compound, symmetry, functional, mean atomic volume [Å³ per atom], measured
monoclinic Ca8Fe5Al3O20, Pm, r2SCAN+U, 12, -
Pb4Zr3TiO12, I4mm, DFT-r2SCAN, 14, -
tetragonal CrNi9Ge2, P4/mmm, DFT-r2SCAN, 11, -
Sn5SbTe4, R-3m, r2SCAN+rVV10, 31, -
monoclinic CaAl2O4, P2_1/m, r2SCAN+rVV10, 10, CaAl2O4 (P21/c): volume 12.73 Å³/atom (diffraction)
Ag3Sb, Fm-3m, DFT-r2SCAN, 20, Ag3Sb (Pmm2): volume 18.93 Å³/atom (diffraction)
orthorhombic YCu6In6, Immm, DFT-r2SCAN, 17, -
ilmenite-type NaNbO3, R-3, DFT-r2SCAN, 13, volume 12.83 Å³/atom (diffraction)
Ho2Rh3Sn5, Cmc21, DFT-r2SCAN, 21, -
orthorhombic HfSnTe4, Cmc2_1, HSE06+D3, 29, -
orthorhombic TiW2Re, Immm, DFT-r2SCAN, 16, -
pyrochlore Lu2Ti2O7, -, r2SCANh, 11, -
MnVO4, Cmcm, r2SCAN+U+rVV10, 12, -
tetragonal MgZn3Se4, I-42m, r2SCAN+rVV10, 23, -
monoclinic Na2PbO3, C2/c, DFT-HSE06, 13, -
trigonal Ca4Ta2O9, P-3c1, DFT-r2SCAN, 13, -
orthorhombic Sc3Ni4Ge2Si2, Immm, DFT-r2SCAN, 14, -
tetragonal ScInN2, P-4m2, DFT-r2SCAN, 15, -
orthorhombic Y3SiTe2, Immm, r2SCAN+rVV10, 28, -
cubic LiCu4FeO8, F-43m, r2SCAN+U, 10, -
Cu2BeGeS4, I-42m, DFT-HSE06, 17, -
monoclinic FeCo4Ni8, C2/m, DFT-r2SCAN, 11, -
tetragonal Ru3GaGe2, P4/mmm, DFT-r2SCAN, 14, -
tetragonal LiMg2InTe4, I-42m, r2SCAN+rVV10, 33, -
orthorhombic TlPbPS4, Pnma, r2SCAN+rVV10, 25, "volume 25.05 Å³/atom (293 K, diffraction)"
PtSeO4, C2/c, DFT-r2SCAN, 16, -
chalcopyrite AgAlTe2, -, r2SCAN+rVV10, 30, volume 29.31 Å³/atom (diffraction)
Tl2SnAs2Se6, P-3, r2SCAN+rVV10, 28, -
hexagonal W3MoS8, P-6m2, rev-vdW-DF2, 18, -
Ir11Zn6B5, Pmm2, DFT-r2SCAN, 12, -
Mn3O4, I41/amd, r2SCAN+U, 11, volume 11.16 Å³/atom (diffraction)
orthorhombic UNiGe, Pnma, DFT-r2SCAN, 18, -